DFT results

According to Boltzmann equation in the hybrid HSE06, with Al's mass set to 69.7, Al<sub>2</sub>Ga<sub>4</sub>O<sub>9</sub> [C2/m] (temperature: 300, mass of: Al, mass: 69.7) has a proportion of lattice thermal conductivity due to interband phonon tunnelling at 300 K (Boltzmann transport, HSE06, modified mass for one element) of 4.99 %, a proportion of heat-carrying phonon scattering due to 4-phonon interactions at 300 K (Peierls-Boltzmann equation, HSE06 hybrid functional, one element assigned a different mass) of 3.8 %, a MFP above which phonons carry half of the heat at 300 K (HSE06 Boltzmann transport, mass of one element altered) of 101.1 nm, a HSE06 phonon BTE thermal conductivity in the a direction at 300 K with a modified mass for one atomic species of 13.93 W/m·K, a lattice thermal conductivity along the b axis at 300 K from the Boltzmann transport equation in HSE06 with the atomic mass of one element changed of 20.02 W/m·K and a κ<sub>lat</sub>,c (300 K, BTE, HSE06, mass substitution on one element) of 16.30 W/m·K. According to strained cells' stresses (r2SCAN+rVV10), Th<sub>2</sub>Se<sub>5</sub> [Pbcn] has a longitudinal modulus used as AMSET input of 150 GPa. At the r2SCAN, from the Fermi surface level, TcMg<sub>3</sub>N<sub>4</sub> [Pmn2<sub>1</sub>] shows an average Drude plasma frequency of 0.48 eV. According to HSE06+D3, Ge<sub>3</sub>Te<sub>4</sub> [R-3m] has a crystallographic density D<sub>x</sub> of 6.80 g/cm³ and an energy above the convex hull of competing phases of 18 meV per atom. At the HSEsol level, Ga<sub>2</sub>GeS [I-42d] shows an E<sub>form</sub> of -0.36 eV atom⁻¹. At the r2SCAN+DMFT at 600 K with J = 0 eV and a fixed double counting level, MnCo<sub>2</sub>Ge [Fm-3m] (j: 0.0, double counting: fixed, bands: r2scan, kelvin: 600) (remark: with mostly assumed scattering) shows a paramagnetic DMFT electronic thermal conductivity at 600 K of 20.9 W/m·K. According to vdW-DF3-opt2, Rb2Zn2O3 [C2/m] has an E<sub>form</sub> of -1.49 eV atom⁻¹. At the r2SCAN+rVV10 level, In<sub>2</sub>SrSe<sub>4</sub> [Fddd] shows a net magnetization of 0.00 μ_B/atom. At the r2SCANh level, double perovskite TaInCa<sub>2</sub>O<sub>6</sub> (remark: without LO-TO splitting) shows a highest Γ-point phonon frequency of 810 cm⁻¹. According to DFT-HSE06, GaInTe [P3m1] has a net magnetization of 0.00 μ_B/atom. According to DFT-r2SCAN, the (121) surface of Fe2NiB [Pnma] has an E<sub>surf</sub> of 2.53 J m⁻². According to DFT-HSE06, cubic germanium(II) telluride has an E<sub>form</sub> of -0.03 eV atom⁻¹. As measured, GeTe (R3m) has a formation enthalpy of -49.6 kJ/mol (at 298 K). At the Eliashberg theory (on r2SCAN's linear response, with PBEsol's spin-orbit correction) level, Pt<sub>3</sub>OsSc<sub>4</sub> [Im-3m] (spin-orbit: if heavy) shows an isotropic Eliashberg T<sub>c</sub> of 0.0 K, an anisotropic Eliashberg Tc with the r2SCAN functional (incl. SOC correction, if any) of 0.0 K, an electron-phonon interaction constant λ of 0.30, a logarithmic moment ω<sub>log</sub> of the Eliashberg spectral function at the r2SCAN level, after any spin-orbit correction of 11.5 meV, a r2SCAN electronic specific heat coefficient γ, including any spin-orbit correction of 12.61 mJ/(mol K²) and an electron–phonon coupling constant times mean square phonon energy (r2SCAN, including any spin–orbit correction) of 86 meV². At the DFT-r2SCAN level, NiNb<sub>4</sub>Ge (211) [P4/mcc] (no spin) shows an E<sub>surf</sub> of 2.35 J m⁻². According to DFT-r2SCAN, IrFeBa<sub>4</sub>O<sub>8</sub> [Cmmm] has a 58.4 nm reflectivity calculated with time-dependent DFT of 13.5 %, a 30.4 nm reflectivity calculated with time-dependent DFT of 1.39 %, an absorption length at 58.4 nm (TDDFT) of 5.5 nm and an absorption length at 30.4 nm (TDDFT) of 23.0 nm. At the r2SCAN+rVV10 level, Sc<sub>4</sub>SbS<sub>2</sub> [C2/m] shows a hyperbolic window width ΔE of 0.00 eV, a CIELAB chroma of 7, a CIE 1976 lightness (L*) of 73.5, a CIELAB a* of 0.00, a yellowness (b*) of 7 and a lowest of the three principal plasma energies of 2.14 eV.